DFT results

| compound | symmetry | case | theory | remark | result | experimental value |
|---|---|---|---|---|---|---|
| CaMgTe$_{2}$ | R-3m | -3.6% biaxial strain in the (0001) plane | WC | - | theoretical band gap 1.3 eV | - |
| Ti$_{4}$TaCu$_{3}$ | P4/mmm | - | MACE-MPA-0 (machine-learned potential) | - | lowest optical phonon at the zone centre (negative if imaginary) 56.07 cm⁻¹ | - |
| WMoRuPt | Pmmm | - | r²SCAN | - | energy of formation -0.2 eV/atom | - |
| delta-AuSn | P6$_{3}$/mmc | +3% uniaxial strain along [1-100], other dimensions held | GGA-PBEsol | without LO-TO splitting | top optical phonon 160 cm-1 | - |
| PdFe8 | I4/mmm | - | GGA-PBEsol | - | volume 12 Å³/atom | - |
| Mg$_{3}$ZnO$_{4}$ | P4/mmm | -3% uniaxial strain along [100] | B1WC | - | theoretical smallest direct gap 5.084 eV | - |
| Hg4CdSe2Te3 | Imm2 | -0.5% biaxial strain in the (010) plane | GGA-PBEsol | - | theoretical band gap 0.0 eV | - |
| Sr$_{2}$SSe | R-3m | - | HSE | - | theoretical smallest direct gap 3.779 eV | - |
| Lu$_{2}$PbI$_{2}$ | R-3m | -1.5% biaxial strain in the (0001) plane | DFT-LDA | - | theoretical band gap 0.0 eV | - |
| Zr$_{2}$P$_{2}$TeSe | Imm2 | - | r²SCAN | - | lattice constant a 3.612 Å; lattice constant b 5.152 Å; lattice constant c 13.26 Å; density 6.068 g/cm³; mean distance to the nearest neighbour 2.660 Å; mean distance from P to its 6 nearest neighbours 2.710 Å | - |
| ZnCd$_{2}$Se$_{3}$ | P3m1 | - | MN12-SX | - | theoretical band gap 1.5 eV | ZnCd2Se3 (alloy, P63mc): band gap 1.99 eV (295 K, photoluminescence) |
| Ca2SnGeCl8 | P-1 | - | DFT-LDA | doubtful: it includes the strain energy of another functional's geometry | energy of mixing from CaSnCl4 and CaGeCl4 in the C2/m structure 2.603 meV/atom | - |
| ZnNi$_{2}$V$_{2}$O$_{8}$ | Cmce | - | LDA+U | doubtful: it includes the strain energy of another functional's geometry | energy of mixing from Zn3V2O8 and Ni3V2O8 in the Cmce structure 1.114 meV/atom | - |
| Sr$_{2}$CaSe$_{3}$ | P-3m1 | - | HSE | - | theoretical smallest direct gap 3.825 eV | - |
| NbTi$_{5}$C$_{6}$ | P-3m1 | - | PET-MAD-S 1.6 (machine-learned potential) | - | shear modulus (Hill average) 177.2 GPa; Young's modulus (Hill average) 428.8 GPa; elastic constant C11 479.1 GPa; elastic constant C12 126.1 GPa; elastic constant C13 137.6 GPa; elastic constant C33 457.2 GPa | - |
| Pb4HgSe2Te3 | R3m | - | HISS | - | volume 32 Å³/atom | - |
| Ta$_{8}$Co$_{2}$SiGe | P422 | - | HSE | - | transverse speed of sound in a polycrystal 2.686 km/s; elastic Debye temperature 356.0 K | - |
| Sc$_{5}$Ga$_{3}$N$_{8}$ | Immm | - | HSE | - | theoretical smallest direct gap 1.785 eV | - |
| Ag$_{2}$AuCu$_{5}$ | Cmmm | - | r²SCAN | - | density of states within about 0.4 eV of the Fermi level 0.281 states/eV per atom; highest zone-centre vibration of the computed cell 212.1 cm⁻¹; energy of mixing from Au3Cu5 and Ag3Cu5 in the Cmmm structure -0.231 meV/atom | - |
| chalcopyrite AgGaS$_{2}$ | - | +2.4% uniaxial strain along [110] | AM05 | - | theoretical smallest direct gap 1.026 eV | unstrained AgGaS2 (I-42d): band gap 2.73 eV |
| Au$_{3}$Al | P-6m2 | - | HSE | - | density of states within about 0.2 eV of the Fermi level 0.195 states/eV per atom; mean Fermi velocity 10.18 10⁵ m/s | - |
| YZr$_{3}$Co$_{6}$Al$_{2}$ | R3m | - | r²SCAN+rVV10 | - | volume 14 Å³/atom | - |
| InGa$_{3}$As$_{4}$ | I-42m | - | r²SCAN | - | lowest optical phonon at the zone centre (negative if imaginary) 71.50 cm⁻¹ | - |
| SrHOI | P6$_{3}$mc | - | GGA-PBEsol | - | bulk modulus 34 GPa | - |